Calculated properties

Q: What does MS2 give for niobium monoxide [Pm-3m]?
A: The computed E_gap is 0.00 eV.
When NbO (Pm-3m) is measured, the band gap is 0 eV (a metal, no gap).

Task: estimate the LDA result for 3C-gallium phosphide (on the lattice of AlP).
Answer: computed E_gap 1.44 eV
Measurements on unstrained GaP (zincblende, F-43m) find a band gap of 2.3 eV (300 K).